Calculated properties

Experimentally, unstrained Cu2PbO2 (C2/c) has a band gap of 1.7 eV (powder, optical measurement). At the DFT (PBE) level, Cu2PbO2 in C2/c (-2.25% biaxial strain in the (001) plane) shows a theoretical minimum direct energy gap of 0.839 eV.